First-principles data

We ran PBE+D3(BJ) on Ge3 Na1 (Pm3̄m, #221) and found that its mean atomic volume is 18.8 A^3/atom.
We ran PET-OMat-S (machine-learned potential) on antifluorite K2Se (Fm-3m) (at 3 GPa) and found that its mean atomic volume is 33.8 A^3/atom. In the lab, K2Se (Fm-3m) at ambient pressure shows a volume of 37.69 Å³/atom (diffraction).
We ran r2SCAN on Si4 Ta1 W1 (P4/mmm, #123) and found that its mean atomic volume is 13.9 A^3/atom.
We ran revPBE on B1 strontium monoselenide (-2.4% uniaxial strain parallel to [110]) and found that its mean atomic volume is 31.8 A^3/atom. Measurements on unstrained SrSe (Fm-3m) find a volume of 30.23 Å³/atom (diffraction).
We ran PBEsol on Br1 F3 Rb4 (Pm3̄m, #221) and found that its mean atomic volume is 28.5 A^3/atom.
We ran MACE-MPA-0 (machine-learned potential) on Al2 Ge2 La1 (P3̄m1, #164) and found that its mean atomic volume is 22.7 A^3/atom. In experiments on it, the volume is 22.43 Å³/atom (diffraction).
We ran PET-MAD-S 1.6 (machine-learned potential) on tetragonal zinc(II) fluoride and found that its mean atomic volume is 11.5 A^3/atom. In the lab, ZnF2 (P42/mnm) shows a volume of 11.56 Å³/atom (293 K, diffraction).
We ran PET-OMAD-S+D3(BJ) (machine-learned potential) on Li8Se3O (Pm-3m) and found that its mean atomic volume is 13.9 A^3/atom.
We ran PBEsol on aluminium arsenide (AlAs) (+4.5% uniaxial strain parallel to [001]) and found that its mean atomic volume is 23.3 A^3/atom. Measurements on unstrained AlAs (F-43m) find a volume of 22.67 Å³/atom (diffraction).
When villiaumite (sodium fluoride) (under 3 GPa pressure) is calculated with LDA, the mean atomic volume is 10.7 A^3/atom. In experiments on NaF (Fm-3m) at ambient pressure, the volume is 12.49 Å³/atom (341 K, diffraction).
When CuAu-ordered Ga₂PAs is calculated with GFN1-xTB (tight binding), the mean atomic volume is 23.2 A^3/atom.
When B1 Ga1 P2 (P4̄m2, #115) is calculated with PBE, the mean atomic volume is 16.1 A^3/atom.